Simulation summary

LiGaGe in F-43m by GGA-PBEsol → mean atomic volume 17.5 Å³ per atom [measured: LiGaGe (P63mc): volume = 17.07 Å³/atom (diffraction)]
CsRbZn<sub>2</sub>I<sub>6</sub> in Cm by mTASK → m<sub>e</sub>* 0.78 m₀
Mg<sub>2</sub>CdHgTe<sub>4</sub> in I-4 by r²SCAN → frequency of the lowest Γ-point optical mode (negative values denote imaginary frequencies) 32.83 1/cm, mean clamped-ion dielectric constant 6.790, long-wavelength index of refraction (isotropic average) 2.606
cubic tetranickel nitride by OFR2 → net magnetization 0.28 Bohr magnetons per atom
RhPtAl2 in Cmmm by vdW-DF-cx → average DOS within approximately ±0.2 eV of the Fermi level 0.307 states/eV per atom, mean Fermi velocity ⟨v<sub>F</sub>⟩ 7.511 10⁵ m/s
CoRhPt<sub>4</sub>Al<sub>6</sub> in I4/mmm by BEEF-vdW → mean atomic volume 14.3 Å³ per atom
CoPtCu<sub>10</sub> in C2/m, under 1.5 GPa by EAM (force field) → frequency of the lowest Γ-point optical mode (negative values denote imaginary frequencies) 89.47 1/cm
YLaAl4 in F-43m by SOGGA → mean atomic volume 20.7 Å³ per atom
Hf<sub>2</sub>Ti<sub>2</sub>C<sub>3</sub> in I4/mmm, in the Hf<sub>2</sub>Mo<sub>2</sub>C<sub>3</sub> lattice by r²SCAN → room-temperature resistivity 50.4 μΩ-cm
Ba2WO5 in Pnma by CHGNet 0.3.0+D3(BJ) (machine-learned potential) → mean atomic volume 15.6 Å³ per atom
ZrCoGa<sub>5</sub> in P4/mmm by GGA-PBEsol → 300 K lattice-scattering resistivity in the basal plane 12.91 μΩ-cm, c-axis resistivity due to electron-phonon scattering at 300 K 33.17 μΩ-cm, total EPC strength λ 0.365, electron MFP at 300 K 8.930 nm
Co2MnAl in P4/mmm by PBEsol+SOC → net magnetization 1.01 Bohr magnetons per atom [measured: Co2MnAl (Fm-3m): saturation moment per atom = 0.99 μB (polycrystal, 5 K, SQUID magnetometry)]